{"compound": "HfO4Pt", "space_group": "I41md", "method": "SG4", "mean atomic volume [A^3/atom]": 11.7}
{"compound": "AsBeHMg", "space_group": "P3m1", "method": "PBEsol", "mean atomic volume [A^3/atom]": 12.7}
{"compound": "Nb2BP", "space_group": "P63/mmc", "method": "HSE06", "mean atomic volume [A^3/atom]": 13.9}
{"compound": "Hf2Ir", "space_group": "P4/mmm", "method": "r2SCAN", "mean atomic volume [A^3/atom]": 18.9}
{"compound": "Sn4Zn2S3Se3", "space_group": "P3m1", "method": "AM05+U", "mean atomic volume [A^3/atom]": 30.4}
{"compound": "AgN2P", "space_group": "I-42d", "method": "r2SCAN", "mean atomic volume [A^3/atom]": 11.0}
{"compound": "AgCsMgTe2", "space_group": "I-4m2", "method": "PBEsol", "mean atomic volume [A^3/atom]": 32.1}
{"compound": "Pb6SiSn3", "space_group": "R3m", "method": "r2SCAN+rVV10", "mean atomic volume [A^3/atom]": 36.9}
{"compound": "tilasite (AsCaFMgO4)", "method": "rMS-RPBEl", "mean atomic volume [A^3/atom]": 12.9, "experimental value": "volume = 12.11 Å³/atom (diffraction)"}
{"compound": "defect zinc-blende P4Si3", "system": "ε_biax = -1.5% in the (110) plane", "method": "MACE-MPA-0+D3(BJ) (machine-learned potential)", "mean atomic volume [A^3/atom]": 17.9}
{"compound": "B2 rhodium aluminide", "system": "ε_biax = -1% in the (111) plane", "method": "PET-OMat-S (machine-learned potential)", "mean atomic volume [A^3/atom]": 13.3}
{"compound": "CaO2SSi", "space_group": "P4mm", "method": "r2SCAN", "mean atomic volume [A^3/atom]": 13.4}